{"formula": "Zr2IrAuSn2", "sg": "R3m, rhombohedral", "xc": "r2SCAN+D3(BJ)-ATM", "harmonic average of the effective mass of holes over crystal directions [mₑ]": 0.467}
{"formula": "ZrSiC2", "sg": "R3m, rhombohedral", "xc": "optB88-vdW", "harmonic average of the effective mass of holes over crystal directions [mₑ]": 0.751}
{"formula": "In4SnGeSi2O14", "sg": "Cm", "xc": "DFT-LDA", "remark": "doubtful", "harmonic average of the effective mass of holes over crystal directions [mₑ]": 2.485}
{"formula": "ordered Ga0.2Al0.8As0.6Sb0.4", "sg": "R3m, rhombohedral", "xc": "rSCAN", "harmonic average of the effective mass of holes over crystal directions [mₑ]": 0.200}
{"formula": "Cs2SnCl6", "sg": "I4/mmm, tetragonal", "xc": "PBE+D3", "remark": "doubtful", "harmonic average of the effective mass of holes over crystal directions [mₑ]": 1.696}
{"formula": "Cs2PtCl5F", "sg": "I4mm, tetragonal", "xc": "DFT-LDA", "harmonic average of the effective mass of holes over crystal directions [mₑ]": 2.566, "enthalpy of mixing ΔH_mix from the Fm-3m end members Cs2PtF6 and Cs2PtCl6 [meV atom⁻¹]": 26.98}
{"formula": "TeMoO6", "sg": "P4mm, tetragonal", "xc": "GGA-PBEsol", "remark": "doubtful", "harmonic average of the effective mass of holes over crystal directions [mₑ]": 1.436}
{"formula": "Al2SbP", "sg": "P-4m2", "xc": "GGA-PBEsol", "harmonic average of the effective mass of holes over crystal directions [mₑ]": 0.236, "maximum zone-centre phonon frequency ω_max of the modelled cell [1/cm]": 385.2, "enthalpy of mixing ΔH_mix from the F-43m end members AlSb and AlP [meV atom⁻¹]": 66.93}
{"formula": "Al5Ga3PAs7", "sg": "Cm", "xc": "GGA-PBE", "harmonic average of the effective mass of holes over crystal directions [mₑ]": 0.181, "enthalpy of mixing ΔH_mix from the Cm end members Ga8PAs7 and Al8PAs7 [meV atom⁻¹]": 4.054}
{"formula": "3R-MoSe2", "case": "isolated sheet, 4L", "xc": "DFT-LDA", "harmonic average of the effective mass of holes over crystal directions [mₑ]": 0.994}
{"formula": "alpha-PtO2", "sg": "P-3m1", "case": "sheet, 2 layers", "xc": "PBE+D3(BJ)", "remark": "doubtful", "harmonic average of the effective mass of holes over crystal directions [mₑ]": 2.220}
{"formula": "ordered Mg0.5Zn0.5Cl2", "sg": "Pc, monoclinic", "xc": "r²SCAN", "remark": "doubtful", "harmonic average of the effective mass of holes over crystal directions [mₑ]": 1.661}
{"formula": "CrCl3", "sg": "C2/m, monoclinic", "case": "isolated sheet, 1 monolayer", "xc": "vdW-DF", "harmonic average of the effective mass of holes over crystal directions [mₑ]": 2.914, "highest spin magnetic moment among all atomic sites [Bohr magnetons]": 3.015}
{"formula": "CrPS4", "sg": "C2/m, monoclinic", "xc": "r2SCAN+rVV10", "harmonic average of the effective mass of holes over crystal directions [mₑ]": 1.091, "highest spin magnetic moment among all atomic sites [Bohr magnetons]": 2.969, "expt.": "ordered moment 2.8 μB (for Cr, 3 K, neutron powder diffraction)"}
{"formula": "BaSrZnTeO6", "sg": "F-43m", "xc": "GGA-PBEsol", "remark": "doubtful", "harmonic average of the effective mass of holes over crystal directions [mₑ]": 1.105}
{"formula": "HfZrGe2O8", "sg": "Cm", "xc": "r²SCAN", "remark": "doubtful", "harmonic average of the effective mass of holes over crystal directions [mₑ]": 2.479}
{"formula": "Zn2SiGeN4", "sg": "Pc", "xc": "GGA-PBE", "harmonic average of the effective mass of holes over crystal directions [mₑ]": 1.065}
{"formula": "NaScSTe", "sg": "R3m, rhombohedral", "xc": "DFT-LDA", "harmonic average of the effective mass of holes over crystal directions [mₑ]": 0.298, "shear modulus (VRH average) [GPa]": 30.54, "modulus of elasticity (Hill average) [GPa]": 75.49, "single-crystal elastic constant C11 [GPa]": 104.0, "single-crystal elastic constant C12 [GPa]": 26.93}
{"formula": "BiSb3O4Br4", "sg": "I4mm", "xc": "DFT-LDA", "harmonic average of the effective mass of holes over crystal directions [mₑ]": 0.794, "enthalpy of mixing ΔH_mix from the P4/nmm end members BiOBr and SbOBr [meV atom⁻¹]": -4.064}
{"formula": "Th2SiGeO8", "sg": "I-4m2", "xc": "r2SCAN+D3(BJ)", "harmonic average of the effective mass of holes over crystal directions [mₑ]": 1.414, "maximum zone-centre phonon frequency ω_max of the modelled cell [1/cm]": 901.2, "enthalpy of mixing ΔH_mix from the I41/amd end members ThSiO4 and ThGeO4 [meV atom⁻¹]": 4.817}
{"formula": "Sn2PtS3Se3", "sg": "Cm, monoclinic", "case": "isolated sheet, 1 monolayer", "xc": "r²SCAN", "harmonic average of the effective mass of holes over crystal directions [mₑ]": 0.406}
{"formula": "ordered Si1.5Sn0.5C", "sg": "P321, trigonal", "xc": "GLLB-SC", "harmonic average of the effective mass of holes over crystal directions [mₑ]": 0.330}
{"formula": "ordered Hf0.75Zr0.25S2", "sg": "P-3m1, trigonal", "case": "isolated sheet, 2L", "xc": "PBE+D3(BJ)", "harmonic average of the effective mass of holes over crystal directions [mₑ]": 0.258}
{"formula": "K3NbSe4", "sg": "R3c", "xc": "r²SCAN", "harmonic average of the effective mass of holes over crystal directions [mₑ]": 1.173}
{"formula": "ordered ZrNCl0.5Br0.5", "sg": "R3m, rhombohedral", "xc": "SCAN", "harmonic average of the effective mass of holes over crystal directions [mₑ]": 0.991}
{"formula": "body-centered tetragonal C", "xc": "DFT-LDA", "harmonic average of the effective mass of holes over crystal directions [mₑ]": 0.513, "maximum zone-centre phonon frequency ω_max of the modelled cell [1/cm]": 1343, "expt.": "C (diamond, Fd-3m): hole mass 0.75 m_e (300 K, density-of-states)"}
{"formula": "Sc5InN6", "sg": "Cmmm, orthorhombic", "xc": "vdW-DF-cx", "harmonic average of the effective mass of holes over crystal directions [mₑ]": 0.333}
{"formula": "B2PN", "sg": "Cm, monoclinic", "xc": "r²SCAN", "harmonic average of the effective mass of holes over crystal directions [mₑ]": 0.488, "enthalpy of mixing ΔH_mix from the P63mc end members BN and BP [meV atom⁻¹]": 552.5}
{"formula": "ordered Al4Sb0.5As2.5Bi", "sg": "I-42m, tetragonal", "xc": "GGA-PBE", "remark": "doubtful", "harmonic average of the effective mass of holes over crystal directions [mₑ]": 0.129}
{"formula": "CaCdC2O6", "sg": "P21/c", "xc": "mBJ", "remark": "doubtful", "harmonic average of the effective mass of holes over crystal directions [mₑ]": 3.711}
{"formula": "MgSn5O6", "sg": "Pm, monoclinic", "xc": "DFT-LDA", "harmonic average of the effective mass of holes over crystal directions [mₑ]": 0.993}
{"formula": "ZrSn2SeS5", "case": "isolated sheet", "xc": "GGA-PBE", "harmonic average of the effective mass of holes over crystal directions [mₑ]": 0.407}